CsAgCd3Te4 (space group C222, No. 21); r²SCAN+rVV10; volume 34.6 Å³ per atom
Ti3Mo (space group Fm-3m, No. 225); r²SCAN; volume 16.5 Å³ per atom
CaO2H2 (space group P-3m1, No. 164); GGA-PBE; density 2.16 g/cm³; cohesive energy 4.42 eV/atom [observed: density 2.24 g/cm³ (portlandite), cohesive energy 2097.9 kJ/mol (298 K, enthalpy of atomisation at 298.15 K)]
RuBi4Br2 (space group I4/m, No. 87); GGA-PBE; energy of formation -0.32 eV per atom
TiNbCo4Al2 (space group R-3m, No. 166); r²SCAN; largest atomic moment 1.06 μB; magnetisation 0.35 T; size of the spin polarisation at Fermi level 100 %; lead of parallel spins over the best other order 13 meV per magnetic atom
Rb2MgMnF6 (space group P4/mmm); HSE06; narrowing of the HSE06 gap on aligning the spins 0.91 eV; HSE06 gap with parallel spins 5.12 eV
Pd3S4Cl2 (space group C2/m); r²SCAN+rVV10; energy of formation -0.46 eV per atom
BaFeSi2O6 (space group C2/c, No. 15); r²SCAN+U; largest atomic moment 3.52 μB; magnetisation 0.00 T; lead of parallel spins over the best other order -1 meV per magnetic atom
FePtGe2 (space group P21/m, No. 11); r²SCAN; largest atomic moment 2.04 μB; magnetisation 0.00 T; size of the spin polarisation at Fermi level 0.0 %; lead of parallel spins over the best other order -117 meV per magnetic atom
Ta3Ru2IrB3 (space group Pmma, No. 51); GGA-PBE; net moment 0.00 μB per atom
MgI2 (space group Fd-3m); DD-RSH-CAM with spin-orbit coupling; computed excess of the least direct gap over the band gap by DD-RSH-CAM 0.00 eV
K2Zn3As3 (space group P-62m, No. 189); r²SCAN+rVV10; shear modulus 14 GPa; Young's modulus 37 GPa
Gd3Ru (space group Pnma, No. 62); r²SCAN; density 8.69 g/cm³; energy above competing phases -1 meV/atom; cohesive energy 4.82 eV/atom; states at Fermi level 0.78 per eV per atom
TaSeBr (space group C2/m); r²SCAN; density 7.40 g/cm³; energy above competing phases 26 meV/atom; cohesive energy 4.89 eV/atom
ordered In0.2Al0.8P (space group Pna21, No. 33); r²SCANh; computed least direct gap 2.72 eV; density 2.94 g/cm³; energy above competing phases 6 meV/atom
Y2SeS2 (space group Fddd); r²SCAN; density 3.93 g/cm³; energy above competing phases 6 meV/atom; cohesive energy 5.67 eV/atom
Na3Mn4AgBi4 (space group I4mm, No. 107); r²SCAN+rVV10; volume 25.1 Å³ per atom
La4PdO7 (space group C2/m, No. 12); HSE06; computed least direct gap 2.51 eV
SrNi2As2 (space group I4/mmm, No. 139); r²SCAN; net moment 0.00 μB per atom
InGaO3 II; HSE06; net moment 0.00 μB per atom
(PCl3)(P4O9) (space group Cm, No. 8); r²SCAN+D4; volume 18.6 Å³ per atom
GdAgPb6 (space group Fm-3m, No. 225); r²SCAN; volume 28.5 Å³ per atom
CdTcI2Cl4 (space group P-1, No. 2); HSE06; computed least direct gap 0.99 eV
Ba3W2O9 (space group R-3c, No. 167); r²SCAN; energy of formation -2.92 eV per atom
Ba3Mg3Sb4 (space group I-43d, No. 220); HSE06; computed least direct gap 0.89 eV
ScPtSn (space group P-62c, No. 190); GGA-PBE; volume 19.8 Å³ per atom [observed: volume 19.13 Å³/atom (diffraction)]
UTaN2 (space group P-6m2, No. 187); r²SCAN; density 14.79 g/cm³; cohesive energy 7.12 eV/atom; states at Fermi level 0.324 per eV per atom
ZrCoB4 (space group Cmmm, No. 65), spin-unpolarized; r²SCAN; computed band gap 0.00 eV
Mn2FeMoO6 (space group R3); r²SCAN; density 5.51 g/cm³; energy above competing phases 80 meV/atom; cohesive energy 5.30 eV/atom; states at Fermi level 0.32 per eV per atom
KNiCl3 (space group R-3, No. 148); r²SCAN; computed band gap 2.58 eV
Y2ZnMn2N4 (space group P3m1, No. 156); r²SCAN+rVV10; net moment 0.00 μB per atom
Mg2GeTeBr4 (space group P-3m1, No. 164); r²SCAN; volume 28.9 Å³ per atom